At the r²SCAN+D3(BJ) level, VNO5 (P4/nmm) (remark: without LO-TO splitting) shows a maximum zone-center phonon frequency (no LO-TO splitting) of 1062 1/cm.
According to CHGNet 0.3.0 (machine-learned potential), IrN2 (P21/c) (+2.4% biaxial strain in the (010) plane) (remark: doubtful; without LO-TO splitting) has a maximum zone-center phonon frequency (no LO-TO splitting) of 881 1/cm.
At the DFT-PBEsol level, BeCdGe2As4 (I-4, #82) (remark: without LO-TO splitting) shows a maximum zone-center phonon frequency (no LO-TO splitting) of 481 1/cm.
According to DFT-r2SCAN, RhSn (P63/mmc, #194) (remark: without LO-TO splitting) has a maximum zone-center phonon frequency (no LO-TO splitting) of 206 1/cm.
According to DFT-PBEsol, AlBN2 (Pmn21) (at 8 GPa) (remark: without LO-TO splitting) has a maximum zone-center phonon frequency (no LO-TO splitting) of 1023 1/cm.
According to DFT-r2SCAN, Mg2CoZn2In (C2/m) (remark: without LO-TO splitting) has a maximum zone-center phonon frequency (no LO-TO splitting) of 286 1/cm.
According to DFT-r2SCAN, Be4Se3O (P-43m, #215) (+2% uniaxial strain parallel to [110]) (remark: without LO-TO splitting) has a maximum zone-center phonon frequency (no LO-TO splitting) of 656 1/cm.
Experimentally, PdCoO2 (R-3m) has a highest zone-centre phonon of 730 cm⁻¹ (delafossite, single crystal). At the PET-MAD-S 1.6 (machine-learned potential) level, delafossite PdCoO2 (remark: without LO-TO splitting) shows a maximum zone-center phonon frequency (no LO-TO splitting) of 700 1/cm.
At the DFT-r2SCAN level, TaNbCo3Cu (R3m, #160) (remark: without LO-TO splitting) shows a maximum zone-center phonon frequency (no LO-TO splitting) of 388 1/cm.
At the PET-OMat-S (machine-learned potential) level, Ba2Ni3Ga (Pmm2, #25) (remark: without LO-TO splitting) shows a maximum zone-center phonon frequency (no LO-TO splitting) of 221 1/cm.
At the DFT-PBEsol level, TiAlSe (P4/nmm, #129) (fixed ZrAlSe cell) (remark: without LO-TO splitting) shows a maximum zone-center phonon frequency (no LO-TO splitting) of 384 1/cm.
According to PET-OMat-S (machine-learned potential), VFe4AlSn2 (R-3m, #166) (remark: without LO-TO splitting) has a maximum zone-center phonon frequency (no LO-TO splitting) of 288 1/cm.